Compound; Space group; Case; Theory; Remark; Result; expt.
Rb2AgInCl6 double perovskite; -; -0.5% biaxial strain in the (001) plane; PBEsol; doubtful; hole effective mass (harmonic mean over directions) 0.592 m₀; -
Sn2CGe; P-4m2, #115; -; PBE+D3; doubtful: it includes the strain energy of another functional's geometry; enthalpy of formation 0.63 eV atom⁻¹; -
SnSiO4; P21, #4; -; rigid-ion Morse (force field); doubtful: it relaxed to a cell whose proportions differ from the given one's by over 8%; V/N 14.5 A^3/atom; -
α-cesium lead tribromide; -; -0.75% biaxial strain in the (001) plane; PBE; -; "hole effective mass (harmonic mean over directions) 0.168 m₀; energy relative to the unstrained structure 0.815 meV atom⁻¹; half-trace of the in-plane stress tensor (compression negative) -0.375 GPa"; unstrained CsPbBr3 (Pnma): hole mass 0.24 m_e (single crystal, angle-resolved photoelectron spectroscopy)
In2AlSb3 (indium aluminum antimonide); C2221, #20; -; PBEsol; -; theoretical smallest direct gap 0.236 eV; -
Pb2ZnTe3 (lead zinc telluride); I4/mmm, #139; at 1 GPa; PBE; doubtful; average DOS within approximately ±0.2 eV of the Fermi level 0.088 states/eV per atom; -
ZnCdHfGeO6; R3, #146; +2.25% biaxial strain in the (0001) plane; mBJ; -; theoretical smallest direct gap 4.085 eV; -
RuCo4 intermetallic; I4/mmm, #139; at 3 GPa; PBE; -; V/N 11.3 A^3/atom; -
MgPb intermetallic; R-3m, #166; -; PBE; -; "average DOS within approximately ±0.2 eV of the Fermi level 0.319 states/eV per atom; mean Fermi velocity ⟨vF⟩ 11.62 10⁵ m/s"; -
Al2SbBi; P-4m2, #115; -; PBEsol; -; theoretical Eg 0.70 eV; -
PbSi9 (lead silicide); I-4, #82; -; PBE; -; effective mass of electrons 0.27 m₀; -
Cu6Hg3As4S12; R3; +1% uniaxial strain along [0001]; PBEsol; -; theoretical smallest direct gap 0.186 eV; -
SnCu; P4/nmm; -; LDA; -; "average DOS within approximately ±0.2 eV of the Fermi level 0.403 states/eV per atom; mean Fermi velocity ⟨vF⟩ 9.360 10⁵ m/s"; -
Ge2SiC; Pmm2, #25; -; PBE; -; V/N 16.3 A^3/atom; -
Pb2NbSnO6 (lead niobium tin oxide); P4/mmm, #123; -; PBEsol; -; average DOS within approximately ±0.2 eV of the Fermi level 0.355 states/eV per atom; -
S; P3121; +0.8% biaxial strain in the (11-20) plane; PBE+D3(BJ); -; ε⊥ (normal to the (11-20) plane) -0.915 %; -
InBi (indium monobismuthide); Pmmn, #59; -; PET-OMAD-S (machine-learned potential); -; min. optical phonon freq. at Γ (imag. as negative) 18.93 1/cm; -
InP; P63mc; at 10 GPa; GW (G₀W₀@PBEsol); -; theoretical Eg 2.10 eV; InP (P63mc): band gap 1.42 eV (nanostructure, 300 K, photoluminescence)
Mg2MnAs2O9; I4cm, #108; -; PBE+U; -; net magnetic moment μ 0.21 μB per atom; -
anatase TiO2; I41/amd; -1.5% uniaxial strain along [001]; rev-vdW-DF2; -; theoretical smallest direct gap 2.351 eV; unstrained TiO2 (anatase, I41/amd): smallest direct gap 3.5 eV
BiSbSe3; R3m, #160; -; PBEsol; -; enthalpy of formation 0.02 eV atom⁻¹; -
KGaSTe; R3m; -; PET-MAD-S 1.6+D3(BJ) (machine-learned potential); -; V/N 33.7 A^3/atom; -
CuRuRhNiAl4; Pmm2; -; r2SCAN; -; longest Cu–neighbour distance in the first coordination sphere 2.991 Å; -
FePtNi6; P4/mmm; +3.38% shear strain between [100] and [001]; PBE; -; "average DOS within approximately ±0.2 eV of the Fermi level 1.181 states/eV per atom; spin polarization P close to the Fermi level -65.18 %; maximum local spin moment 2.898 Bohr magnetons"; -